DFT results

HfV2N3 (space group P21/m), in the HfTi2N3 lattice; DFT (PBEsol); calculated band gap: 0.00 eV
YIr3Si2 (space group P6/mmm); AM05; ΔEf: -0.96 eV per atom
C3H20Cl2N2O5Pt (space group P-1), external pressure of 2 GPa; r2SCAN+D3(BJ); unit-cell edge length a: 6.135 Å; cell length c: 12.70 Å; mass density: 2.687 g/cc; ⟨dNN⟩: 1.135 Å; shortest center-to-vertex distance in the Pt coordination polyhedron: 1.992 Å; d_max from Pt to its first coordination shell: 2.579 Å; vs measured: C3H20Cl2N2O5Pt (P-1): a = 6.197, b = 8.163, c = 12.978 Å (single crystal, 150 K, single-crystal X-ray diffraction, on the paper's own axes)
Cu3AsS4 (space group Pmc21); DFT (r2SCAN); mean density of states in a window of roughly ±0.4 eV centred on EF: 0.628 states/eV per atom; total-energy difference E − E(ordered Pmn21): 70.90 meV/atom
C6H22Br4N2Sn (space group P-1), at 2 GPa; HSE06+D3(BJ); calculated band gap: 5.30 eV
C18H4Br4N4S4 (space group P-1), external pressure of 2 GPa; r2SCAN+D3(BJ) (remark: doubtful: the cell isn't fully relaxed); effective mass of electrons: 0.90 m₀
ordered PbZn0.5Hg0.5Te2 (space group P2/m), external pressure of 4.5 GPa; hybrid DFT (HSE06); mean density of states in a window of roughly ±0.2 eV centred on EF: 0.159 states/eV per atom
Nb3Cr5 (space group Im-3m); PET-OMat-S (machine-learned potential); longitudinal sound speed in the polycrystalline material: 5.985 km s⁻¹; transverse elastic wave velocity in the polycrystal: 2.877 km s⁻¹; Debye temperature from elastic wave velocities: 398.0 K